Calculated properties

| formula | space group | case | method | remark | result | expt. |
|---|---|---|---|---|---|---|
| HfSi | Cmmm | started as Amm2 | DFT (PBE) | - | density of states within about 0.4 eV of the Fermi level 0.513 states/eV per atom; energy relative to the Cmmm structure 0.49 meV/atom | - |
| GaScO3 | P1 | on the lattice of GaAlO3 | DFT (PBEsol) | - | mean distance to the nearest neighbour 1.957 Å; mean distance from the Sc site to its first shell of neighbours 2.134 Å | - |
| Li2GaAlO4 | P-3m1 | - | DFT (PBEsol) | - | lowest optical phonon at the zone centre (negative if imaginary) -221.0 cm⁻¹ | - |
| HfZr2TiO8 | P-4m2 | at 16 GPa | DFT (PBE) | - | lattice constant a 3.496 Å; lattice constant c 10.12 Å; density 7.211 g/cm³; mean distance to the nearest neighbour 2.022 Å; shortest distance from Zr to its first shell of neighbours 2.032 Å; longest distance from Zr to its first shell of neighbours 2.043 Å | - |
| rhombohedral Sb$_{2}$Te$_{3}$ | R-3m | - | PET-MAD-S 1.6+D3(BJ) (machine-learned potential) | - | elastic constant C44 21.25 GPa; Poisson's ratio (Hill average) 0.245 | - |
| ilmenite AgSbO3 | R-3 | - | DFT (PBEsol) | - | volume 14 Å³/atom | AgSbO3 (Fd-3m): volume = 13.44 Å³/atom (298 K, diffraction) |
| orthorhombic Al$_{2}$O$_{5}$Si | Cmcm | - | DFT (PBEsol) | doubtful: it includes the strain energy of another functional's geometry | formation energy -3.0 eV/atom | Al2O5Si (sillimanite, Pnma): formation enthalpy = -2587.8 kJ/mol (298 K, adjusted within uncertainties for consistency among polymorphs, calorimetry and phase equilibria) |
| orthorhombic HfO$_{4}$Zr | Cmmm | - | DFT (PBE) | - | theoretical band gap 3.7 eV | - |
| β-N$_{4}$Si$_{3}$ | - | +0.75% uniaxial strain along [0001] | PET-OMAD-S+D3(BJ) (machine-learned potential) | - | volume 10 Å³/atom | unstrained N4Si3 (P63/m): volume = 10.42 Å³/atom (diffraction) |
| rhombohedral Ni$_{2}$O$_{6}$TiV | R3 | - | PBE+U | - | lattice constant a 5.067 Å; lattice constant c 13.89 Å | - |
| orthorhombic FeNi$_{2}$Sn$_{3}$ | Cmmm | - | MACE-MPA-0 (machine-learned potential) | - | formation energy -0.1 eV/atom | - |
| rhombohedral LiNaNb$_{2}$O$_{6}$ | R3 | -3.6% biaxial strain in the (0001) plane | PET-OMat-S (machine-learned potential) | - | energy relative to the unstrained cell 19.06 meV/atom; mean in-plane stress, positive in tension -7.562 GPa | - |
| orthorhombic GePt | Pnma | on the lattice of NiGe | DFT (PBEsol) | - | mean distance to the nearest neighbour 2.387 Å; mean distance from the Pt site to its 10 nearest neighbours 2.553 Å | - |
| rhombohedral AsCdPRu | R3m | - | DFT-LDA | - | theoretical band gap 0.0 eV | - |
| tetragonal O$_{4}$SrW | I4$_{1}$/amd | on the lattice of CaWO4 | DFT (r2SCAN) | - | elastic constant C11 223.2 GPa; elastic constant C12 81.15 GPa; elastic constant C13 74.08 GPa; elastic constant C33 227.4 GPa; elastic constant C44 13.72 GPa | - |
| monoclinic GeNi$_{2}$Pd$_{2}$Si$_{3}$ | Pm | - | PET-OMat-S (machine-learned potential) | without LO-TO splitting | highest zone-center phonon 370 cm-1 | - |
| tetragonal AsNbO$_{5}$ | P4/nmm | - | DFT (PBE) | - | electron effective mass 0.50 m_e | - |
| Mg2Zn2TeSe3 | Fmm2 | -1.5% biaxial strain in the (001) plane | DFT (PBE) | - | electron effective mass 0.14 m_e | - |
| trigonal LaO$_{3}$Y | P3m1 | - | B3LYP | - | theoretical band gap 5.9 eV | - |
| tetragonal Pb$_{2}$SSe | P4/nmm | started as P4/nmm | rev-vdW-DF2 | - | lattice constant a 4.290 Å; lattice constant c 12.16 Å; density 7.800 g/cm³; mean distance to the nearest neighbour 2.989 Å; shortest distance from Pb to another atom 2.962 Å | - |
| cubic AgNi$_{2}$Sn | F-43m | - | DFT-LDA | - | density of states within about 0.2 eV of the Fermi level 0.629 states/eV per atom; mean Fermi velocity 5.642 10⁵ m/s | - |
| orthorhombic Fe$_{2}$GaO$_{4}$ | Imma | -2.4% biaxial strain in the (001) plane | DFT (PBE) | - | longest distance from O to its first shell of neighbours 2.091 Å; strain normal to the (001) plane 2.895 % | - |
| orthorhombic Al$_{2}$GaN$_{4}$Y | Pmm2 | - | DFT (PBEsol) | doubtful: the gap is so narrow that the bands may be inverted | electron effective mass 0.32 m_e | - |
| cubic CoMoNi$_{2}$ | F-43m | - | SevenNet-l3i5 (machine-learned potential) | without LO-TO splitting | highest zone-center phonon 188 cm-1 | - |